Cu2ScLuO4 in P-3m1, No. 164 / MACE-MPA-0+D3(BJ) (machine-learned potential) (remark: without LO-TO splitting) / highest Γ-point phonon frequency: 733 cm^-1
ZnMg3S2Se2 in R3m, No. 160 / evGW0@r2SCAN / computed direct band gap: 4.036 eV
Cd6BeSeTe6 in R3m, No. 160 / DFT (PBEsol) (remark: without LO-TO splitting) / highest Γ-point phonon frequency: 478 cm^-1
K2NiF4-type ZrBa2O4, +2% [100] uniaxial strain, lateral dimensions fixed / HSE06 hybrid DFT / computed energy band gap: 4.51 eV
Ni5MnP in P4/mmm, No. 123 / HSE06 hybrid DFT (remark: doubtful) / enthalpy of formation: -0.37 eV atom⁻¹
Hf2Ir in I4/mmm / HSE06 hybrid DFT / enthalpy of formation: -0.74 eV atom⁻¹
Rh3Zn in I4/mmm, No. 139 / WC / DOS within ~0.2 eV of EF: 0.731 states/eV per atom / ⟨vF⟩: 3.382 10⁵ m/s
C in R-3m, No. 166, +3.6% [0001] uniaxial strain / vdW-DF-C09 / atomic volume: 9.0 Å³ per atom; vs experiment: unstrained C (Fd-3m): volume 5.67 Å³/atom (diffraction)
PdCa3Ba in Pm-3m, No. 221 / mBEEF (remark: doubtful) / DOS within ~0.2 eV of EF: 0.829 states/eV per atom
BaMgAg2 in R-3m / r2SCAN meta-GGA / lowest optical-branch frequency at the BZ center (negative for an imaginary mode): 62.12 cm^-1
Zn2SiO4-III in Pnma / PET-OMat-S+D3(BJ) (machine-learned potential) (remark: without LO-TO splitting) / highest Γ-point phonon frequency: 992 cm^-1
Sn2Ge2SeTe3 in R3m, No. 160 / r2SCAN+rVV10 / a: 4.254 Å / c lattice constant: 43.46 Å / density: 6.175 g/cm^3 / ⟨dNN⟩: 2.885 Å
Mg4SnGeO8 in P3m1 / r2SCAN meta-GGA / density: 4.288 g/cm^3 / ⟨dNN⟩: 1.902 Å / a: 6.044 Å / c lattice constant: 5.100 Å / Sn-site bond length averaged over the 4 nearest neighbours: 1.953 Å
Hg4CdSe2STe2 in Cm, No. 8 / r2SCAN+D3(BJ)-ATM+SOC (remark: doubtful: it includes the strain energy of another functional's geometry) / excess enthalpy over a mechanical mixture of Cm CdHg4Se3Te2 and Cm CdHg4S3Te2: 2.572 meV atom⁻¹
Lu2In2GaN5 in R-3m / PBE0 / atomic volume: 12.2 Å³ per atom
SnSi3 in Pmmn, No. 59, -2.25% biaxial strain parallel to (010) / HSE06 hybrid DFT / computed energy band gap: 0.53 eV